Simulation summary

## AlZnAsSe [R3m, No. 160], temperature: 300
Boltzmann equation in PET-MAD, on a structure that the potential relaxed and DFT didn't results
share of the lattice thermal conductivity that is tunnelling between modes at 300 K by the Boltzmann equation in a learned potential: 0.40 %
share of the heat-carrying phonons' scattering that is by four-phonon collisions at 300 K by the Boltzmann equation in a learned potential: 11.1 %
free path beyond which half of the heat is carried at 300 K by the Boltzmann equation in a learned potential: 106.3 nm
lattice thermal conductivity along a at 300 K by the Boltzmann equation in a learned potential: 20.06 W/(m K)
lattice thermal conductivity along b at 300 K by the Boltzmann equation in a learned potential: 20.06 W/(m K)
lattice thermal conductivity along c at 300 K by the Boltzmann equation in a learned potential: 17.63 W/(m K)

## ZnNa₂SiO₄ [C222₁, No. 20]
r2SCAN meta-GGA results
density: 3.35 g/cm³
cohesive energy: 4.79 eV/atom
experiment: ZnNa2SiO4 (Pc): density = 3.4 g/cm³ (single crystal)

## BaSr₅Zn₆C₁₂N₂₄ [C222, No. 21]
HSEsol results
calculated band gap: 4.85 eV

## ordered Hf₀.₄Zr₀.₆B₂ [P6/mmm, No. 191]
r2SCAN meta-GGA results
density: 8.08 g/cm³
energy above competing phases: 1 meV/atom
cohesive energy: 7.18 eV/atom
states at Fermi level: 0.09 per eV per atom

## ScS [P6₃/mmc, No. 194], spin-orbit: if heavy
anisotropic Eliashberg theory in r2SCAN results
superconducting temperature by anisotropic Eliashberg theory in r2SCAN, with any correction for spin-orbit coupling: 0.1 K

## SOF₂ [Cm, No. 8]
HSE06+D3 results
volume: 17.9 Å³ per atom

## V₂BaO₆ (111) [Pbam, No. 55]
r2SCAN+rVV10 results
ionization potential: 7.06 eV

## In₂Se₃ [P3̄m1, No. 164]
r2SCAN+rVV10 results
formation energy: -0.65 eV per atom
experiment: In2Se3 (phase not stated): formation enthalpy = -82 kcal/mol (298 K)

## GeSi₂N₄ [Cc, No. 9]
Boltzmann equation in the hybrid HSE06 results
ratio of the best direction's lattice thermal conductivity to the worst's at 300 K by the Boltzmann equation in HSE06: 1.38
lattice thermal conductivity in HSE06 at 300 K in the worst direction: 69.7 W/(m K)
mean lattice thermal conductivity at 300 K by the Boltzmann equation in HSE06: 81.62 W/(m K)

## TiScN₂ [Fd3̄m, No. 227]
r2SCAN meta-GGA results
least plasma energy over polarisations: 5.04 eV
ratio of the second-greatest to the greatest of the three principal plasma energies: 1
share of sunlight that a flat surface absorbs: 44 %
transmittance of daylight through a film 200 nm thick: 1 %
plasmonic quality −ε1/ε2 at 555 nm: 0.00
reflectance at 555 nm: 21 %

## CsGe₂Br₅ (011̄) [P1, No. 1]
r2SCAN+rVV10 results
surface energy: 0.19 J/m²

## ThMn₂LaTe₈ [P4mm, No. 99], wavelength: 633, thickness: 10
r2SCAN+rVV10 results
least plasma energy over polarisations: 0.01 eV
ratio of the second-greatest to the greatest of the three principal plasma energies: 1
reflectance at 633 nm: 24 %
plasmonic quality −ε1/ε2 at 633 nm: 0.00
lightness L*: 58
redness a*: 0.00

## SnS [P2₁3, No. 198]
r2SCAN+rVV10 results
volume: 26.6 Å³ per atom
experiment: SnS (Pnma): volume = 24.31 Å³/atom (diffraction)

## TiZr₃Zn₄N₈ [P3m1, No. 156]
r2SCAN meta-GGA results
density: 6.06 g/cm³
cohesive energy: 5.21 eV/atom

## RaThHg2Tl2 [P-6m2]
DFT (PBEsol) results
volume: 30.4 Å³ per atom

## Ag₃Ge₅P₆ (100) [I4̄3m, No. 217]
r2SCAN meta-GGA results
surface energy: 0.91 J/m²

## Bi₂LaTe₄I (0001) [P3m1, No. 156]
r2SCAN+rVV10 results
surface energy: 0.12 J/m²

## Zr₃ScC₃O [P4/mmm, No. 123], spin-orbit: if heavy
r2SCAN meta-GGA results
resistivity at 300 K of a square wire 8 nm wide in r2SCAN, with any correction for spin-orbit coupling: 42.1 μΩ cm

## CuMg2AlTe4 [I-4]
r2SCAN+rVV10 results
density: 4.48 g/cm³
energy above competing phases: 20 meV/atom
cohesive energy: 3.38 eV/atom

## CdBe4Te5 [P-4m2], temperature: 300
Boltzmann equation in the hybrid HSE06 results
mean lattice thermal conductivity at 300 K by the Boltzmann equation in HSE06: 11.84 W/(m K)
lattice thermal conductivity in its worst direction at 300 K by the Boltzmann equation in HSE06: 4.64 W/(m K)
ratio of the best direction's lattice thermal conductivity to the worst's at 300 K by the Boltzmann equation in HSE06: 3.32
mean width of the phonons, as a share of their frequency, at 300 K by the Boltzmann equation in HSE06: 0.54 %
share of the lattice thermal conductivity that is tunnelling between modes at 300 K by the Boltzmann equation in HSE06: 1.17 %

## LaSnSbO6 [P312]
DD-r2SCANH with spin-orbit coupling results
calculated band gap: 6.35 eV

## BiMnPtO5 [Pbam]
r2SCAN meta-GGA results
bulk modulus: 136 GPa

## KGeH₃ [Pnma, No. 62]
r2SCAN meta-GGA results
density: 2.28 g/cm³
energy above competing phases: -31 meV/atom
cohesive energy: 2.53 eV/atom

## CuTeSe [P3m1]
vdW-DF3-opt2 results
density: 7.18 g/cm³
energy above competing phases: 36 meV/atom
states at Fermi level: 0.50 per eV per atom

## ThAsH [P63/mmc]
r2SCAN meta-GGA results
bulk modulus: 109 GPa

## FeTl₃S₄ (100) [C2, No. 5]
r2SCAN meta-GGA results
surface energy: 0.18 J/m²

## NiK₂O₃ (111) [Cmcm, No. 63], spin-unpolarized
r2SCAN+U results
surface energy: 0.66 J/m²

## BiSb4S8 [F-43m]
r2SCAN+rVV10 results
contrast of the reflectance between polarisations at 555 nm: 0 points

## ZnBaO₂ [P3₁21, No. 152]
r2SCAN meta-GGA results
remark: without LO-TO splitting
highest zone-center phonon frequency: 628 cm⁻¹

## β-BiI
r2SCAN+rVV10 results
shear modulus: 7 GPa
Young's modulus: 18 GPa

## TaW3 [Fm-3m], (110) surface
r2SCAN meta-GGA results
work function: 4.78 eV

## RhHf₃O (130) [Cmcm, No. 63]
DFT (PBEsol) results
work function: 3.97 eV